Crystal; Symmetry; System; Theory; Atomic volume [Å³/atom]; measured
NaSbF6; Fm-3m; +3% uniaxial strain along [111]; PBEsol; 18.4; unstrained NaSbF6 (Fm-3m): volume 17.13 Å³/atom (diffraction)
carobbiite (KF); -; -; PBEsol; 18.7; volume 19.11 Å³/atom (diffraction)
TaRu3 intermetallic; Pm-3m; -; PET-OMAD-S (machine-learned potential); 14.3; -
nickel thallium sulfide (Ni2TlS2); I4/mmm; -; PBE; 18.7; volume 18.36 Å³/atom (diffraction)
AlB2P2As; I-4m2; -; PBEsol; 15.0; -
cadmium sulfide (CdS); P63/mmc; -; PBE+D3(BJ); 20.2; CdS (F-43m): volume 24.81 Å³/atom (diffraction)
Ge2Si; I41/amd; +2% biaxial strain in the (001) plane; PBEsol; 22.4; -
O3-NaRhO2; R-3m; +2% biaxial strain in the (0001) plane; PBE; 11.4; unstrained NaRhO2 (R-3m): volume 10.75 Å³/atom (diffraction)
K4TeSe; P4/mmm; -; PET-OMAD-S (machine-learned potential); 40.3; -
magnesium zinc oxide (MgZnO2); P3m1; -; PET-OMat-S (machine-learned potential); 12.3; -
TiRe intermetallic; Pm-3m; -; LDA; 14.3; volume 15.16 Å³/atom (diffraction)
cadmium mercury telluride (CdHgTe2); R3m; -; PBEsol; 34.6; -
B33 ZrNi; -; -; r2SCAN; 16.5; volume 16.65 Å³/atom (diffraction)
fluorite CeO2; -; (001)-plane biaxial strain: -2%; r2SCAN; 13.0; unstrained CeO2 (Fm-3m): volume 13.19 Å³/atom (295 K, diffraction)
ZnO; F-43m; +1% biaxial strain in the (111) plane; Tersoff (force field); 11.9; unstrained ZnO (P63mc): volume 11.90 Å³/atom (298 K, diffraction)
ruthenium aluminum silicide (Ru4AlSi3); Im-3m; -; PET-OMAD-S (machine-learned potential); 12.4; -
D022 NbNi3; -; -; PET-OMAD-S (machine-learned potential); 11.9; volume 12.14 Å³/atom (diffraction)
NaCl-type HfC; -; -; r2SCAN; 12.5; -
Mg3Sb2; P-3m1; +3% biaxial strain in the (0001) plane; SevenNet-l3i5+D3(BJ) (machine-learned potential); 26.4; unstrained Mg3Sb2 (P-3m1): volume 26.18 Å³/atom (diffraction)
hcp Sr; P63/mmc; -; PBE; 55.4; Sr (Fm-3m): volume 56.32 Å³/atom (diffraction)
InAlP2; P-4m2; -1.6% uniaxial strain along [110]; GFN1-xTB (tight binding); 23.7; -
rock-salt CaSe; Fm-3m; (001)-plane biaxial strain: -1.2%; SevenNet-0 (machine-learned potential); 26.1; -
rutile SnO2; P42/mnm; at 6 GPa; vdW-DF-cx; 12.3; SnO2 (P42/mnm) at ambient pressure: volume 11.92 Å³/atom (diffraction)
zinc-blende GaSb; F-43m; -; PBE+SOC; 30.0; -
alpha-Ga2O3; -; at p = 3 GPa; GFN1-xTB (tight binding); 10.2; Ga2O3 (C2/m) at ambient pressure: volume 10.44 Å³/atom (273 K, diffraction)
hcp Cd; -; at p = 1 GPa; PBEsol+D3(BJ); 19.4; Cd (P63/mmc) at ambient pressure: volume 21.59 Å³/atom (diffraction)
B4 MgS; -; -; vdW-DF-cx; 22.7; MgS (Fm-3m): volume 17.61 Å³/atom (diffraction)
B1 CsF; -; -; SCAN; 26.9; volume 27.11 Å³/atom (diffraction)
TiSiC2; P3m1; +2.25% axial strain in the [11-20] direction; PBEsol; 11.5; -
indium aluminum arsenide (InAl3As4); R3m; -; LDA; 23.6; -
RuMoCSi; P3m1; -; PBEsol; 11.8; -
spinel Mg2GeO4; -; (001)-plane biaxial strain: +0.75%; PET-MAD-S 1.6 (machine-learned potential); 10.1; unstrained Mg2GeO4 (Fd-3m): volume 10.01 Å³/atom (diffraction)